orthorhombic In3P2As (C222, #21); TASK; hole effective mass (harmonic mean over directions): 0.173 m0
cubic VLuBa2O6 (Fm-3m, #225); r²SCAN; mean atomic volume: 13.8 Å3/atom
tetragonal GaZnCuIr (I-4m2, #119); r²SCAN; mean atomic volume: 13.3 Å3/atom
orthorhombic copper germanium sulphide (Imm2, #44), uniaxial strain ε = -2.25% along [010]; MACE-MPA-0 (machine-learned potential); lowest optical phonon frequency at Γ (imaginary shown as negative): 69.57 cm⁻¹
SrNiAlGe2 (I4mm); GGA-PBEsol; enthalpy of formation: -0.48 eV/atom
tetragonal SrCs2F4 (I4/mmm, #139), external pressure of 2 GPa; HSE06+BSE; E_b^exc of the direct-exciton ground state: 1.312 eV; energy of the lowest optically active exciton: 6.528 eV; index of refraction n at a wavelength of 589 nm accounting for electron-hole attraction: 1.591
monoclinic YRb2SbTe4 (P2/m, #10); r²SCAN; enthalpy of formation: -1.14 eV/atom
tetragonal Ag2Ba2SeTeF2 (P4mm, #99); PBEsol+D3(BJ); hole effective mass (harmonic mean over directions): 0.475 m0
cubic InPd4Lu (F-43m, #216); LAK; N(E) within ~0.2 eV of E_F: 0.508 states/eV per atom
BaSnSeO6 (P312); r2SCAN+D3(BJ); mean atomic volume: 14.8 Å3/atom
cubic SnMn (P213, #198); r²SCAN (remark: without LO-TO splitting); top zone-centre optical mode: 187 cm⁻¹
BiAsTe3 (Cm); optB86b-vdW; calculated smallest direct gap: 0.415 eV
trigonal RhKS2 (P-3m1, #164); GGA-PBEsol; calculated band gap E_g: 1.02 eV
hexagonal ZnPtBa (P-6m2, #187); GGA-PBEsol; bulk modulus: 60 GPa
rock-salt CaTe (Fm-3m); PET-OMAD-S (machine-learned potential); mean atomic volume: 31.1 Å3/atom; vs lab value: volume 31.93 Å³/atom (diffraction)
Cs2RbKF4 (P2/m); r²SCAN; a: 7.029 Å; b lattice parameter: 4.058 Å; c-axis lattice parameter: 7.059 Å; ρ: 4.076 g/cc; mean NN distance: 2.815 Å; angle β between the conventional lattice vectors a and c: 109.3 °
orthorhombic ZnAg2SiS4 (Pmn21, #31), biaxially strained by +2% in the (001) plane; r2SCAN+D4; calculated smallest direct gap: 1.785 eV; vs lab value: unstrained ZnAg2SiS4 (Pc): optical gap 3.28 eV
HfAgZn2 (Fm-3m); PBEsol+SOC; elastic stiffness c44: 62.65 GPa; polycrystalline Poisson's ratio ν (Hill average): 0.351; isotropic aggregate V_P: 4.043 km/s; transverse sound velocity v_t of the polycrystalline aggregate: 1.938 km/s; elastic-constant Debye temperature T_D: 257.5 K
Ni3SbSn2 (P6/mmm); r²SCAN; N(E) within ~0.2 eV of E_F: 0.647 states/eV per atom; direction-averaged ω_p: 5.227 eV; unscreened plasma energy in the basal plane: 4.602 eV; Drude plasma energy ħω_p along the c axis: 6.293 eV; (ρλ)_avg over directions: 10.20 10⁻¹⁶ Ω m²; ab-plane ρ × λ: 11.40 10⁻¹⁶ Ω m²
cubic Zn4OTe3 (P-43m, #215), biaxially strained by -1.5% in the (001) plane; AM05; strain energy E_s: 1.911 meV/atom; direction-averaged in-plane stress σ_ip (positive for tension): -0.894 GPa
KGaGeSe2S2 (C2); PET-OMAD-S+D3(BJ) (machine-learned potential); bulk modulus: 22 GPa
monoclinic Bi6Y3LuLa2 (C2/m, #12); LDA; calculated band gap E_g: 0.00 eV
zinc-blende indium mononitride, +2.4% [111] uniaxial strain, lateral dimensions fixed; HSE; calculated band gap E_g: 0.35 eV; vs lab value: unstrained InN (zincblende, F-43m): band gap 0.61 eV (direct)
tetragonal RuCo2Si2 (I4/mmm, #139), biaxially strained by +2% in the (001) plane, cell otherwise fixed; r²SCAN; lowest optical phonon frequency at Γ (imaginary shown as negative): -26.40 cm⁻¹